Computed values

Ba2ZrTiO6 (P4/mmm), +1.5% biaxial strain parallel to (001), zero out-of-plane strain; PBE (remark: doubtful); hole mass (harmonic mean over directions): 1.366 m_e
GeSiO4 (Cmmm); GW (G0W0 from PBE); calculated band gap: 5.05 eV
nickel (Ni) (Fm-3m), uniaxially strained by -1.5% along [110]; PBE; net magnetic moment: 0.67 μB per atom [measured: unstrained Ni (fcc, Fm-3m): saturation moment per atom 0.606 μB (0 K)]
Ag3In4 (I4/mmm); PBEsol; density of states within about 0.2 eV of the Fermi level: 0.323 states/eV per atom
NbSiC2 (P63mc); PBEsol; density: 4.957 g/cm³; mean distance to the nearest neighbour: 1.954 Å; lattice constant a: 3.184 Å; lattice constant c: 11.06 Å; mean distance from the Nb site to its 4 nearest neighbours: 2.071 Å
GeC5 (P3m1); PBEsol; volume: 7.6 Å³ per atom
C15 MgZn2 (Fd-3m), -3% biaxial strain in the (001) plane, other dimensions held; PBE (remark: doubtful); energy relative to the unstrained cell: 19.04 meV/atom
Cu2GaAlTe4 (I-4), uniaxially strained by +1.2% along [100]; PBE; calculated band gap: 0.50 eV [measured: Cu2GaAlTe4 (alloy, I-42d): band gap 1.65 eV (film, optical absorption)]
FeNi4 (C2/m), uniaxially strained by +0.8% along [100]; CHGNet 0.3.0 (machine-learned potential); energy relative to the unstrained cell: 0.283 meV/atom; uniaxial stress, positive in tension: 1.121 GPa
MnMoGe2 (P21), +2% (001) biaxial strain; PBE; volume: 15.3 Å³ per atom
V2TiC3 (P-3m1); revPBE; density of states within about 0.2 eV of the Fermi level: 0.449 states/eV per atom
tellurium (Te) (Pm-3m); PBEsol; volume: 31.3 Å³ per atom [measured: Te (P3121): volume 33.94 Å³/atom (diffraction)]
rutile NbO2 (P42/mnm), at 9 GPa; r2SCAN; lattice constant a: 4.897 Å; lattice constant c: 2.850 Å; density: 6.069 g/cm³; mean distance to the nearest neighbour: 1.978 Å; shortest distance from Nb to its first shell of neighbours: 1.978 Å; longest distance from Nb to its first shell of neighbours: 2.058 Å [measured: NbO2 (rutile type, P42/mnm) at ambient pressure: a = 4.84, c = 2.99 Å (powder), density 5.9 g/cm³]
Mo4S3Se2Te3 (P3m1); rSCAN; calculated band gap: 0.00 eV
NaBiRu2O6 (R3); WC; density of states within about 0.2 eV of the Fermi level: 0.529 states/eV per atom; spin polarisation near the Fermi level: -28.22 %; largest spin moment on one atom: 1.252 μB
BaAl2HfO6 (P4/mmm); PBE; lattice constant a: 3.775 Å; lattice constant c: 7.524 Å; density: 7.214 g/cm³; mean distance to the nearest neighbour: 2.011 Å
Ba2TiPbO6 (Amm2), -0.75% biaxial strain in the (001) plane; LAK; calculated band gap: 1.16 eV
K10N3I (P-6m2); PW91 (remark: without LO-TO splitting); highest zone-center phonon frequency: 264 cm⁻¹
rock-salt thallium(I) chloride (Fm-3m); PBEsol; calculated band gap: 2.09 eV [measured: TlCl (CsCl structure, Pm-3m): band gap 3.25 eV (4.2 K, indirect, X6+ to R6-)]
α-quartz silica (P3221), +0.5% (0001) biaxial strain; HSE06@PBE; calculated smallest direct gap: 8.072 eV [measured: unstrained SiO2 (P42/mnm): optical gap 8.75 eV (single crystal, 290 K, optical absorption threshold)]
ordered Hf0.5Zr0.5N (P-6m2), -3% (0001) biaxial strain; PET-OMAD-S (machine-learned potential); energy relative to the unstrained cell: 35.04 meV/atom; mean in-plane stress, positive in tension: -16.39 GPa
CaMnF4 (I4/mcm); PBE (remark: doubtful); hole mass (harmonic mean over directions): 5.023 m_e
cubic Laves phase SrPd2 (Fd-3m); RPBE; density of states within about 0.2 eV of the Fermi level: 0.396 states/eV per atom
AuScSe2 (P3m1), +2.4% (11-20) biaxial strain; PBEsol; energy relative to the unstrained cell: 2.945 meV/atom; mean in-plane stress, positive in tension: 0.878 GPa
Nb4TiN5 (I4/mmm), +1% biaxial strain in the (100) plane, other dimensions held; SevenNet-l3i5 (machine-learned potential); energy relative to the unstrained cell: 3.567 meV/atom; mean in-plane stress, positive in tension: 5.167 GPa
magnesium cobaltite (MgCo2O4) (Pmmn), -3.6% biaxial strain parallel to (100), zero out-of-plane strain; r2SCAN; mean distance to the nearest neighbour: 1.880 Å; shortest distance from Mg to its first shell of neighbours: 1.977 Å; longest distance from Mg to its first shell of neighbours: 2.109 Å
ordered Ge0.25Si0.75O2 (P3); PBEsol; hole mass (harmonic mean over directions): 1.899 m_e
CoAuAs4 (C2/m); LDA; density of states within about 0.2 eV of the Fermi level: 0.542 states/eV per atom
AgNi (P4/mmm), +2.4% uniaxial strain along [001], other dimensions held; PBEsol; mean distance to the nearest neighbour: 2.688 Å; shortest distance from Ni to its first shell of neighbours: 2.688 Å; longest distance from Ni to its first shell of neighbours: 2.695 Å
Pb3CdSe4 (R-3m); PBE; density: 7.694 g/cm³; mean distance to the nearest neighbour: 3.025 Å; lattice constant a: 4.315 Å; lattice constant c: 42.16 Å; mean distance from the Cd site to its 6 nearest neighbours: 2.919 Å
Ti2CrCN2 (P3m1), in the Ti2HfCN2 lattice; PBE; largest spin moment on one atom: 2.326 μB; Drude plasma energy (mean over directions): 3.085 eV; Drude plasma energy (in the basal plane): 3.331 eV; Drude plasma energy (along c): 2.520 eV; resistivity times mean free path, ρλ (mean over directions): 21.84 10⁻¹⁶ Ω m²; resistivity times mean free path, ρλ (in the basal plane): 19.57 10⁻¹⁶ Ω m²
lead(II) bromide (PbBr2) (R-3m); GLLB-SC; mean electron effective mass: 0.53 electron masses